alpha-tungsten trioxide (No. 129), +1.6% biaxial strain in the (001) plane, other dimensions held / PET-MAD-S 1.6 (machine-learned potential) / energy relative to the unstrained cell: 10.35 meV/atom / mean in-plane stress, positive in tension: 7.250 GPa
monoclinic Ti<sub>2</sub>WSi<sub>2</sub>Ge<sub>4</sub> (No. 5), +1.6% uniaxial strain along [010] / DFT (r2SCAN) / longest distance from W to its first shell of neighbours: 2.852 Å / mean transverse strain: -0.237 %
rhombohedral Li<sub>2</sub>SbVO<sub>6</sub> (No. 148) / r2SCAN+rVV10 / formation energy: -2.2 eV/atom
orthorhombic ditungsten carbide (No. 60), +0.8% uniaxial strain along [001] / PET-OMat-S (machine-learned potential) / volume: 13 Å³/atom
monoclinic MgMnOSe (No. 6), +2% biaxial strain in the (010) plane, other dimensions held / PET-OMat-S (machine-learned potential) / energy relative to the unstrained cell: 6.939 meV/atom / mean in-plane stress, positive in tension: 3.356 GPa
Ba3Ti2NbO9 (Cmmm) / RPBE (remark: doubtful) / density of states within about 0.4 eV of the Fermi level: 0.203 states/eV per atom
Ba4ZnCdSn2 (R-3m) / DFT (r2SCAN) / formation energy: -0.6 eV/atom
rock-salt zinc oxide / MACE-MPA-0 (machine-learned potential) / shear modulus (Hill average): 67.04 GPa / Young's modulus (Hill average): 179.2 GPa / elastic constant C11: 241.7 GPa / elastic constant C12: 153.1 GPa / elastic constant C44: 88.49 GPa / Poisson's ratio (Hill average): 0.337 [experiment: ZnO (P63mc): Poisson's ratio 0.345 (isotropic average of measured elastic constants); ZnO (hexagonal, P63mc): Young's modulus 122 GPa (polycrystal, 293 K); ZnO (zincite, P63mc): shear modulus 44.2 GPa (polycrystal, 298 K, 99% dense, ultrasonic interferometry)]
cubic cesium hexabromostannate (No. 225), on the lattice of Cs2SnI6 / PW91 / theoretical smallest direct gap: 1.748 eV
hexagonal zinc indium gallium oxide (Zn<sub>2</sub>InGaO<sub>5</sub>) (No. 194), +3% biaxial strain in the (0001) plane, other dimensions held / DFT (PBEsol) / electron effective mass: 0.17 m_e [experiment: unstrained Zn2InGaO5 (P63/mmc): electron mass 0.2 m_e (Seebeck coefficient against carrier density)]
monoclinic intermetallic Ni<sub>3</sub>Cu<sub>4</sub> (No. 12) / DFT (PBEsol) / volume: 11 Å³/atom
xenotime-type scandium phosphate, +1.5% uniaxial strain along [110] / DFT (PBEsol) / energy relative to the unstrained cell: 0.658 meV/atom / uniaxial stress, positive in tension: 1.672 GPa